Calculated properties

Calculations on CoPS4 (space group C2/m) with r2SCAN+rVV10 yield an enthalpy of formation of -0.5 eV/atom.

With DFT-PBEsol, we obtain for KRbAuBr3F (space group #6) a near-Fermi-level density of states (DOS, window half-width ≈ 0.2 eV) of 0.395 states/eV per atom, a Hill shear modulus of 7.28 GPa, a Young's modulus E in the Hill approximation of 18.67 GPa, a ν_VRH of 0.282, a longitudinal sound velocity vl (polycrystalline) of 2.261 km s⁻¹ and a polycrystalline transverse sound velocity of 1.246 km s⁻¹.

With hybrid DFT (HSE06), we obtain for Cu2Ge (space group #189) (remark: doubtful: it includes the strain energy of another functional's geometry) an enthalpy of formation of 0.1 eV/atom.

With DFT (LDA), we obtain for Ca2CuAl7 (space group #99) a near-Fermi-level density of states (DOS, window half-width ≈ 0.2 eV) of 0.255 states/eV per atom.

Calculations on RbVSe2 (space group I-4m2) with DFT-PBEsol yield a volume of 27 Å^3/atom.

With DFT-PBEsol, we obtain for Ca4Cu3AuGa2 (space group #8) a volume of 21 Å^3/atom.

Calculations on LiNa2SbSeS3 (space group #8) with DFT (r2SCAN) (remark: without LO-TO splitting) yield a top zone-centre optical mode of 385 cm⁻¹.

With PBEsol+SOC, we obtain for Ca2BiSb2 (space group #71) a near-Fermi-level density of states (DOS, window half-width ≈ 0.2 eV) of 0.391 states/eV per atom.

With SevenNet-l3i5 (machine-learned potential), we obtain for Ca2VO4 (space group #139) a lowest zone-center optical phonon frequency (negative if imaginary) of 70.13 cm⁻¹.

Calculations on ZrIrCuZn (space group #119) with DFT-PBEsol yield a bulk modulus of 175 GPa.

With PET-OMAD-S (machine-learned potential), we obtain for Nb2BAs (space group #194) (remark: without LO-TO splitting) a top zone-centre optical mode of 613 cm⁻¹.

With DFT (LDA), we obtain for Al4As3Sb (space group #160) (remark: without LO-TO splitting) a top zone-centre optical mode of 383 cm⁻¹.

Calculations on ScSbO3 (space group R3m) with PBE0 yield a calculated direct band gap of 5.475 eV.

Calculations on CdBi2HfO6 (space group #146) with TPSSh yield a calculated direct band gap of 3.978 eV.

Calculations on Y4Au3Li (space group #123) (+1.2% isotropic strain within the (001) plane) with DFT-PBEsol (remark: without LO-TO splitting) yield a top zone-centre optical mode of 326 cm⁻¹.

With TM, we obtain for Hf4RhZn (space group #123) (+3% isotropic strain within the (001) plane) a volume of 19 Å^3/atom.

With PBEsol+DMFT, we obtain for CoAl3 (space group #63) a largest screened d-shell local moment in the paramagnetic phase of 0.105 μ_B, a largest instantaneous d-shell magnetic moment of 1.349 μ_B and an effective mass enhancement of 1.217.

With hybrid DFT (HSE06), we obtain for Mg2Cd3SeTe4 (space group #160) (+1.6% isotropic strain within the (10-10) plane) a volume of 34 Å^3/atom.

Calculations on Ba3PtO4 (space group #139) ((001) in-plane biaxial strain of +1%, no out-of-plane cell relaxation) with DFT-PBEsol yield an E_strain of 3.619 meV/atom and a mean in-plane stress σ∥ (positive = tensile) of 3.201 GPa.

With DFT (r2SCAN), we obtain for InScO3 (space group #161) an enthalpy of formation of -2.8 eV/atom.

With DFT (r2SCAN), we obtain for CdHgS2 (space group I-42d) (remark: without LO-TO splitting) a top zone-centre optical mode of 282 cm⁻¹.

With HISS, we obtain for Na2NiZnO4 (space group #10) (+2.4% uniaxial strain parallel to [100]) an E_strain of 3.808 meV/atom and a tension-positive uniaxial stress of 5.104 GPa.

Calculations on ZrNiCuAl (space group #186) with DFT (r2SCAN) yield a lattice constant a of 4.148 Å, a c-axis lattice parameter of 7.981 Å, a ρ of 6.714 g/cc and an average nearest-neighbor distance of 2.525 Å.

Calculations on W2RuNi (space group #25) (+2% uniaxial deformation along [001], cell otherwise fixed) with DFT-PBEsol yield an average vF of 3.427 10⁵ m/s, an E_strain of 7.706 meV/atom and a tension-positive uniaxial stress of 8.746 GPa.

Calculations on Ti4IrPd (space group #123) with PET-OMat-S (machine-learned potential) yield an elastic tensor component C44 of 94.72 GPa, a ν_VRH of 0.304, a longitudinal sound velocity vl (polycrystalline) of 5.317 km s⁻¹, a polycrystalline transverse sound velocity of 2.821 km s⁻¹ and a Debye temperature from elastic constants of 374.0 K.

Calculations on moncheite (PtTe2) (-0.5% uniaxial strain parallel to [11-20]) with hybrid DFT (HSE06) yield a lowest zone-center optical phonon frequency (negative if imaginary) of 116.3 cm⁻¹.

Calculations on BaN2 (space group #139) with DFT (r2SCAN) yield a near-Fermi-level density of states (DOS, window half-width ≈ 0.2 eV) of 0.573 states/eV per atom, an average vF of 5.311 10⁵ m/s, a Hill shear modulus of 27.56 GPa, a Young's modulus E in the Hill approximation of 72.29 GPa, an elastic tensor component C11 of 84.16 GPa and an elastic tensor component C12 of 62.99 GPa.

Calculations on CuPtF6 (space group #148) (+2% uniaxial deformation along [0001], cell otherwise fixed) with DFT (r2SCAN) (remark: without LO-TO splitting) yield a top zone-centre optical mode of 566 cm⁻¹.

With optB88-vdW, we obtain for Hf2ZrSeTe5 (space group P3m1) a volume of 31 Å^3/atom.

Calculations on KZrF5 (space group #71) (-0.5% isotropic strain within the (001) plane) with SG4 yield an E_strain of 0.639 meV/atom and a mean in-plane stress σ∥ (positive = tensile) of -0.508 GPa.

With hybrid DFT (HSE06), we obtain for wurtz-stannite Ag2CdSiS4 a calculated Eg of 2.2 eV. Experiment gives it a band gap of 2.56 eV (powder, diffuse reflectance).

Calculations on MgTl2SeSTe2 (space group #1) with DFT (r2SCAN) yield an effective mass of electrons of 0.14 mₑ.